Within DD-r2SCANH, Y2S3 in Fddd (same cell size and shape as Sc2S3) is found to have a calculated minimum vertical band gap of 2.194 eV. As measured, unstrained Y2S3 (monoclinic, P21/m) has a band gap of 2.58 eV.
Within WC+SOC, Ga2Zr in P6/mmm (remark: doubtful) is found to have an average vF of 4.746 10⁵ m/s.
Within AM05, MoPtNi2 in I-4m2 is found to have an atomic volume of 12.6 A^3/atom.
SrIr3B2 in P6/mmm was studied in LDA (VWN), where its average DOS within approximately ±0.2 eV of the Fermi level equals 0.175 states/eV per atom.
Within rVV10, ZnN2F2 in C2/m (at 1 GPa) is found to have a calculated minimum vertical band gap of 4.580 eV.
Within r²SCAN, AlBP2 in P-4m2 is found to have a lowest Γ-point phonon frequency excluding acoustic modes (imaginary reported as negative) of 203.6 cm-1, an average lattice thermal conductivity at room temperature of 93.42 W/(m·K), a lattice thermal conductivity κ⊥ (normal to c) at room temperature of 99.31 W/(m·K), a κL along the c axis at room temperature of 81.62 W/(m·K) and an isotropic average of the lattice thermal conductivity tensor at room temperature in the absence of isotopic disorder of 94.89 W/(m·K).
Within GGA-PBEsol, ordered Mg0.8Zn0.2O in Immm (pressurized to 2 GPa) is found to have a lowest Γ-point phonon frequency excluding acoustic modes (imaginary reported as negative) of 138.8 cm-1, an average lattice thermal conductivity at room temperature of 20.33 W/(m·K) and an isotropic average of the lattice thermal conductivity tensor at room temperature in the absence of isotopic disorder of 21.18 W/(m·K).
Within MACE-MPA-0 (machine-learned potential), Cd2K2OSe2 in C2/m is found to have a formation energy from the elements of -1.05 eV/atom.
Within HSE12s, In3SbSe2 in Immm (at 0.5 GPa) (remark: without LO-TO splitting) is found to have a highest Γ-point phonon frequency of 165 cm-1.
InHgRbBr6 in P312 was studied in HSE, where its calculated band gap equals 3.32 eV.
BaN6 in Fddd was studied in GGA-PBEsol, where its atomic volume equals 16.9 A^3/atom.
CaCo2As2 in P-3m1 was studied in HSE, where its atomic volume equals 17.2 A^3/atom.
Ag2LaAl in R-3m was studied in HSE, where its average DOS within approximately ±0.2 eV of the Fermi level equals 0.346 states/eV per atom, its average vF equals 6.879 10⁵ m/s, its arithmetic mean of the Voigt and Reuss shear moduli equals 24.89 GPa, its aggregate Young's modulus Y (VRH) equals 66.10 GPa, its elastic stiffness constant C11 equals 119.2 GPa and its elastic stiffness constant C12 equals 52.03 GPa.
Zn2GeO4 in Pbam (on the lattice of Zn2SiO4) was studied in DD-RSH-CAM, where its calculated minimum vertical band gap equals 5.630 eV. In experiments on unstrained Zn2GeO4 (R-3), the band gap is 4.68 eV.
Ga2AgLiS4 in I-4 was studied in AM05, where its formation energy from the elements equals -0.73 eV/atom.
CdCa2O3 in Immm was studied in evGW0@PBEsol, where its calculated band gap equals 3.54 eV.
LiNi4Sb in F-43m was studied in r²SCAN, where its formation energy from the elements equals -0.05 eV/atom.
Within PET-OMat-S (machine-learned potential), B2Al4N5P in P3m1 (remark: without LO-TO splitting) is found to have a highest Γ-point phonon frequency of 1096 cm-1.
Hg8S6TeSe in Pm was studied in r²SCAN, where its atomic volume equals 27.5 A^3/atom.
Within r2SCAN+D3(BJ), PtTe in R-3m (under uniaxial strain of +2.4% in the [1-100] direction) (remark: without LO-TO splitting) is found to have a highest Γ-point phonon frequency of 179 cm-1. Measurements on PtTe (R-3m) find a highest zone-centre phonon of 185.1 cm⁻¹ (film, Raman).
Ru3W5 in Cmmm was studied in GGA-PBEsol, where its formation energy from the elements equals 0.10 eV/atom.
Within mTASK, NaTlFe2Te4 in C2 is found to have a magnetization M of 0.00 μB per atom.
CuNiSr2As2 in P-6m2 (same cell size and shape as Sr2NiCuP2) was studied in AM05, where its calculated band gap equals 0.00 eV.
GaTlK2Se6 in Cm was studied in r²SCAN, where its atomic volume equals 29.6 A^3/atom.
Within LDA, SnAlMg4 in P4/mmm (remark: doubtful: it includes the strain energy of another functional's geometry) is found to have a formation energy from the elements of -0.04 eV/atom.
Within LDA, CoNb2 in I4/mmm is found to have an average DOS within approximately ±0.2 eV of the Fermi level of 1.090 states/eV per atom, an average vF of 2.645 10⁵ m/s, a spin polarization around the Fermi energy of -4.52 % and a highest spin moment of any atom of 0.252 μB.
ZrAgKF6 in P312 was studied in GGA-PBEsol, where its atomic volume equals 18.6 A^3/atom.
Zn3BeSe2Te2 in Pmm2 (pressurized to 1.5 GPa) was studied in r²SCAN, where its calculated minimum vertical band gap equals 1.976 eV.
Within GGA-PBEsol, AlVTa2N2 in P4/nmm is found to have a calculated density of 11.05 g/cm3, an average nearest-neighbour interatomic distance of 2.162 angstrom, a lattice parameter a of 3.038 angstrom, a lattice parameter c of 15.22 angstrom and an average V-site bond length (first coordination sphere) of 2.119 angstrom.
Sn3IrCa in I4mm was studied in SG4, where its atomic volume equals 24.7 A^3/atom.
YZn2AlSi in Imm2 was studied in r2SCAN-L, where its formation energy from the elements equals -0.39 eV/atom.
Ta2TiN3 in P-62c was studied in PET-OMat-S (machine-learned potential), where its atomic volume equals 11.2 A^3/atom.